Calculated properties

* PdHf2, slab cut parallel to the (100) plane, roughly 8 Å in thickness, outermost Pd sites occupied by Hg: DFT (PBEsol) work function 3.52 eV
* tetragonal TiLiO2 in I41/amd: DFT (PBEsol) density of electronic states g(E) within roughly 0.2 eV on either side of the Fermi level 0.296 states/eV per atom
* rhombohedral GaAsP2Se6 in R3, 2D sheet, 1-layer slab: HSE06@PBE ionisation energy 5.54 eV
* orthorhombic MoWGeSi3 in Amm2: SCAN (remark: doubtful: it includes the strain energy of another functional's geometry) formation energy -0.27 eV per atom
* orthorhombic ordered Sn0.5Si0.5O2(010) slab in Cmmm, 9.8 Å slab: DFT (PBE) mean nearest-neighbour (NN) spacing 1.862 angstrom, vertical distance between the film's topmost and bottommost nuclei 8.841 angstrom, minimum distance between any two atoms 1.734 angstrom
* beta-Li3PO4 in Pmn21, point defect Na_{Li} (site 1 of 2), 1 out of 12: DFT (PBE) cell length a 6.301 angstrom, lattice parameter b 5.259 angstrom, c-axis length 4.933 angstrom, average of the 4 shortest interatomic distances from the doping site 2.256 angstrom, lattice volume change on a per-atom basis 2.909 %
* tetragonal Os2CsO6 in I41/amd, point defect V_{Os}^{0}, 36-atom supercell, elemental reference states: PET-OMAD-S (machine-learned potential) E_form 3.60 eV
* α-V2Pb3O8, point defect Al_{Pb} (8-fold site), 1 out of 6: DFT (PBEsol) ΔE_sub -1.35 eV
* trigonal ordered Sc0.5Al0.5N(11-20) slab in P3m1, 5.0 Å slab: revPBE calculated energy band gap 1.80 eV
* tetragonal ordered W0.5Mo0.5Si2 in I41/amd: MACE-MPA-0 (machine-learned potential) C44 169.4 GPa, VRH Poisson's ratio 0.223, longitudinal acoustic velocity (polycrystalline average) 8.119 km s⁻¹, vt (polycrystal) 4.846 km s⁻¹, Debye characteristic temperature from elastic data 670.1 K
* monoclinic MoW2GeSi5 in Cm: PET-OMAD-S (machine-learned potential) G_Hill 160.9 GPa, Hill Young's modulus EH 383.2 GPa, VRH Poisson's ratio 0.191, longitudinal acoustic velocity (polycrystalline average) 6.771 km s⁻¹, vt (polycrystal) 4.187 km s⁻¹, Debye characteristic temperature from elastic data 575.9 K
* tetragonal TiZrBa2O6 in P4mm, point defect N_{O} (next to 2 Zr), 1 out of 24: DFT (PBE) total magnetic moment per cell 1 μB, maximum atom-resolved spin moment 0.540 μB
* ZrNb2TaSi8 in C222, neutral Nb vacancy, 36-atom cell, from the pure elements: r2SCAN+rVV10 (remark: doubtful: it includes the strain energy of another functional's geometry) E_form 4.15 eV
* rhombohedral ordered In0.5Ga0.5Se in R3m: DFT (PBE) mh* (harmonic average over directions) 0.125 mₑ
* rhombohedral ordered Ge2.5Si0.5N4 in R-3m: AM05 calculated largest Eg near the Fermi energy 2.122 eV, calculated ε(lowest unoccupied) − ε(highest occupied) 2.122 eV
* rhombohedral ZnK4P2(11-20) slab in R-3m, 13.9 Å slab: r2SCAN meta-GGA electron affinity χ 2.00 eV
* 4H-SiC in P63mc: rev-vdW-DF2 calculated energy band gap 2.25 eV; vs measured: band gap = 3.2 eV (4H, 300 K)
* tetragonal TaInSr2O6 in P4/mmm: DFT (PBE) calculated energy band gap 0.86 eV; vs measured: TaInSr2O6 (P21/c): band gap = 3.84 eV (powder, diffuse reflectance)
* monoclinic W3S5Se in Cm, 2D sheet, 2 monolayers: PBE+D3(BJ) (remark: doubtful) ionisation energy 4.86 eV
* cubic FeMn2Si in Fm-3m, point defect Mn_{Si}^{0}, calculated in a cell of 32 atoms: TPSS (remark: not the ground state; doubtful) density of electronic states g(E) within roughly 0.4 eV on either side of the Fermi level 0.899 states/eV per atom, DOS spin polarization near EF 19.10 %, total magnetic moment per cell 15.91 μB, maximum atom-resolved spin moment 2.045 μB
* Al2PAs in P3m1, neutral H interstitial, 48-atom cell: DFT (PBEsol) (remark: doubtful) total magnetic moment per cell 0.111 μB, maximum atom-resolved spin moment 0.010 μB
* monoclinic ordered Sb2S1.5Se1.5 in Pm, point defect S_{i}^{0}, 40-atom supercell, elemental reference states: DFT-LDA E_form 0.71 eV
* L10 CuNi in P4/mmm, (110) surface, 5.2 Å film: r2SCAN meta-GGA (remark: doubtful) density of electronic states g(E) within roughly 0.2 eV on either side of the Fermi level 1.505 states/eV per atom
* HfPtGe2 in Pmn21, (100) surface, 3.8 Å film: DFT (PBE) (remark: doubtful: it includes the strain energy of another functional's geometry) E_surf 1.18 J m-2
* trigonal ordered Mo0.5W0.5N in P3m1: DFT (PBE) cell length a 2.858 angstrom, c-axis length 11.51 angstrom
* trigonal In4TeSe2S in P3m1, point defect Te_{Se}^{0} (site 1 of 2), 32-atom supercell, elemental reference states: DFT-LDA E_form 0.42 eV
* orthorhombic MoCrO6 in Pmc21: PET-OMat-S (machine-learned potential) (remark: doubtful: it relaxed to a cell whose proportions differ from the given one's by over 8%) volume 17.5 Å³ per atom
* AlB2N2P in Cm, neutral N vacancy (next to 2 B), 36-atom cell, from the pure elements: PBE+D3(BJ) E_form 3.12 eV
* tetragonal BaClBr in P4/nmm: DFT (PBE) formation energy -2.47 eV per atom
* SnGe7Si4 in P3m1, neutral Ge vacancy (site 2 of 7), 36-atom cell: DFT-LDA (remark: doubtful) total magnetic moment per cell 0.300 μB, maximum atom-resolved spin moment 0.046 μB
* rhombohedral CrTiC2(10-10) slab in R-3m, 4.3 Å slab: r2SCAN meta-GGA (remark: doubtful) work function 4.25 eV
* rhombohedral TiZrNiCoO6 in R3: CHGNet 0.3.0 (machine-learned potential) compression modulus 117 GPa